Simulation summary

At the vdW-DF3-opt2 level, orthorhombic RhTa in Pmma shows an electronic density of states near the Fermi level (within about 0.4 eV) of 0.820 states/eV per atom. According to MS0, rhombohedral AuCu<sub>3</sub>LiZr in R3m has an electronic density of states near the Fermi level (within about 0.4 eV) of 0.499 states/eV per atom. According to DFT-LDA, As at the N position (As<sub>N</sub>) (site 4 of 4) in orthorhombic Al<sub>2</sub>Ga<sub>5</sub>N<sub>7</sub> in Imm2 (7.14% As-doped) has a calculated largest energy gap near the Fermi level of 0.859 eV and a calculated ε(lowest unoccupied) − ε(highest occupied) of 0.859 eV. At the DFT (PBEsol) level, the (001) surface of Hf2N in Pnnm (4.8 Å film) shows a work function of 3.59 eV. At the HSEsol+SOC level, a (110) slab of monoclinic ordered GeS<sub>0.5</sub>Te<sub>0.5</sub> in P2<sub>1</sub>/m (thickness t = 9.9 Å) shows a calculated band gap of 1.13 eV. At the MACE-MPA-0 (machine-learned potential) level, Sr2Pb4Te3Se3 in C2/m shows a polycrystalline transverse sound velocity of 1.765 km s⁻¹ and a θ<sub>D</sub>^el of 181.1 K. At the DFT-LDA level, a (110) slab of cubic CrW in Pm-3m (thickness t = 8.5 Å) shows a work function of 5.12 eV. At the HSE06 hybrid DFT level, a (100) slab of tetragonal ordered CuIn<sub>0.5</sub>Al<sub>0.5</sub>Se<sub>2</sub> in I-42m (thickness t = 8.5 Å) shows a calculated band gap of 1.23 eV. According to DFT (PBEsol), Ir at the Nb position (Ir<sub>Nb</sub>) in monoclinic AlNbO<sub>4</sub> in C2/m (25% Ir-doped) has a total magnetic moment per cell of 2 μ_B. At the HSE06 hybrid DFT level, a (001) slab of orthorhombic AsCrPd in Pnma (thickness t = 11.3 Å) shows a work function of 4.55 eV. At the r2SCAN+D3(BJ) level, monoclinic AgCNO in P2<sub>1</sub>/m (remark: doubtful) shows an a-axis lattice constant of 3.693 angstrom. Measurements on it find a = 5.474, b = 6.378, c = 3.417 Å (neutron powder diffraction, on the paper's own axes). According to DFT (PBEsol), a (010) slab of orthorhombic ordered Ba<sub>0.5</sub>Sr<sub>0.5</sub>Ge in Pmc2<sub>1</sub> (thickness t = 12.5 Å) has an E<sub>surf</sub> of 0.72 J m⁻².